Ti3Cr2Si3 [Cmcm] by DFT (r2SCAN) → largest local moment 2.32 μ_B, magnetization 0.00 T, abs((N_↑ − N_↓)/(N_↑ + N_↓)) at E_F 0.00 %, energy advantage of parallel spin alignment over the best alternative arrangement -5 meV per magnetic atom
CsTa8Si8N20 [P-6m2] by DFT (r2SCAN) (remark: the magnetic order is undecided) → largest local moment 0.06 μ_B, magnetization 0.04 T, abs((N_↑ − N_↓)/(N_↑ + N_↓)) at E_F 64 %
ScZrMnAl3 [R3m] by DFT (r2SCAN) → largest local moment 3.42 μ_B, magnetization 0.00 T, abs((N_↑ − N_↓)/(N_↑ + N_↓)) at E_F 0.00 %, energy advantage of parallel spin alignment over the best alternative arrangement -36 meV per magnetic atom
RuNbO4 [Pbcn] by DFT (r2SCAN) → largest local moment 0.63 μ_B, magnetization 0.00 T, energy advantage of parallel spin alignment over the best alternative arrangement -6 meV per magnetic atom
NaBa2(O2)3 [P42/mnm] by DFT (r2SCAN) (remark: the magnetic order is undecided) → largest local moment 0.29 μ_B, magnetization 0.08 T, abs((N_↑ − N_↓)/(N_↑ + N_↓)) at E_F 91 %, energy advantage of parallel spin alignment over the best alternative arrangement 0.0 meV per magnetic atom
CoPO2Cl3 [P21/c] by r2SCAN+U+rVV10 → largest local moment 2.55 μ_B, magnetization 0.00 T, energy advantage of parallel spin alignment over the best alternative arrangement -5 meV per magnetic atom
Sm2MnInO6 [P21/c] by r2SCAN+U (remark: 4f moments left out; the magnetic order is undecided) → largest local moment 3.36 μ_B, magnetization 0.37 T, energy advantage of parallel spin alignment over the best alternative arrangement 0.0 meV per magnetic atom
Co3Ni2Pt [C2/m] by DFT (r2SCAN) → largest local moment 2.01 μ_B, magnetization 1.26 T, abs((N_↑ − N_↓)/(N_↑ + N_↓)) at E_F 58 %, energy advantage of parallel spin alignment over the best alternative arrangement 15 meV per magnetic atom
AgF2 [Fmm2] by HSE06+D3 → largest local moment 0.60 μ_B, magnetization 0.00 T, energy advantage of parallel spin alignment over the best alternative arrangement -15 meV per magnetic atom [observed: AgF2 (Pbca): ordered moment = 0.7 μB (powder, for Ag, neutron diffraction)]
Be2NiMnAl2O8 [P21/m] by r2SCAN+U → largest local moment 2.65 μ_B, magnetization 0.00 T, energy advantage of parallel spin alignment over the best alternative arrangement -16 meV per magnetic atom
AuBe5-type ZrNi5 [F-43m] by DFT (r2SCAN) → largest local moment 0.70 μ_B, magnetization 0.25 T, abs((N_↑ − N_↓)/(N_↑ + N_↓)) at E_F 61 %, energy advantage of parallel spin alignment over the best alternative arrangement 63 meV per magnetic atom
Fe4CoGa4 [I4/mmm] by DFT (r2SCAN) → largest local moment 2.71 μ_B, magnetization 1.15 T, abs((N_↑ − N_↓)/(N_↑ + N_↓)) at E_F 4 %, energy advantage of parallel spin alignment over the best alternative arrangement 88 meV per magnetic atom
MgFeIr2 [P4/mmm] by DFT (r2SCAN) → largest local moment 3.46 μ_B, magnetization 0.00 T, abs((N_↑ − N_↓)/(N_↑ + N_↓)) at E_F 0.00 %, energy advantage of parallel spin alignment over the best alternative arrangement -30 meV per magnetic atom
ScRu3Al2 [Cmmm] by DFT (r2SCAN) (remark: the magnetic order is undecided) → largest local moment 0.20 μ_B, magnetization 0.06 T, abs((N_↑ − N_↓)/(N_↑ + N_↓)) at E_F 12 %, energy advantage of parallel spin alignment over the best alternative arrangement 1 meV per magnetic atom
CoTeO3 [R-3] by r2SCAN+U+rVV10 → largest local moment 2.60 μ_B, magnetization 0.00 T, energy advantage of parallel spin alignment over the best alternative arrangement -6 meV per magnetic atom
EuNi2As2 [P4/nmm] by DFT (r2SCAN) → largest local moment 6.70 μ_B, magnetization 0.00 T, abs((N_↑ − N_↓)/(N_↑ + N_↓)) at E_F 0.00 %, energy advantage of parallel spin alignment over the best alternative arrangement -11 meV per magnetic atom
trippkeite (CuAs2O4) by r2SCAN+U (remark: the magnetic order is undecided) → largest local moment 0.72 μ_B, magnetization 0.11 T, energy advantage of parallel spin alignment over the best alternative arrangement 0.0 meV per magnetic atom [observed: net moment = 0.15 μB/atom (at 1.85 K, by SQUID magnetometry, on randomly oriented crystals)]
Sc2Ti3Ge4 [Pnma] by DFT (r2SCAN) → largest local moment 0.64 μ_B, magnetization 0.16 T, abs((N_↑ − N_↓)/(N_↑ + N_↓)) at E_F 4 %, energy advantage of parallel spin alignment over the best alternative arrangement 10 meV per magnetic atom
Ca2VO3 [P-3m1] by hybrid DFT (HSE06) → largest local moment 2.23 μ_B, magnetization 0.00 T, energy advantage of parallel spin alignment over the best alternative arrangement -101 meV per magnetic atom
Ti2VN3 [Immm] by DFT (r2SCAN) → largest local moment 1.35 μ_B, magnetization 0.00 T, abs((N_↑ − N_↓)/(N_↑ + N_↓)) at E_F 0.00 %, energy advantage of parallel spin alignment over the best alternative arrangement -56 meV per magnetic atom
Cr3PtN [P-1] by DFT (r2SCAN) → largest local moment 2.51 μ_B, magnetization 0.00 T, abs((N_↑ − N_↓)/(N_↑ + N_↓)) at E_F 0.00 %
MgIrO4 [P21/c] by DFT (r2SCAN) → largest local moment 0.76 μ_B, magnetization 0.00 T, abs((N_↑ − N_↓)/(N_↑ + N_↓)) at E_F 0.00 %, energy advantage of parallel spin alignment over the best alternative arrangement -73 meV per magnetic atom
TiVO3 [R-3] by r2SCAN+U → largest local moment 2.06 μ_B, magnetization 0.00 T, energy advantage of parallel spin alignment over the best alternative arrangement -211 meV per magnetic atom
SrLa2Ni2B2ON2 [I4/mmm] by r2SCAN+rVV10 (remark: the magnetic order is undecided) → largest local moment 0.25 μ_B, magnetization 0.05 T, abs((N_↑ − N_↓)/(N_↑ + N_↓)) at E_F 4 %, energy advantage of parallel spin alignment over the best alternative arrangement 0.0 meV per magnetic atom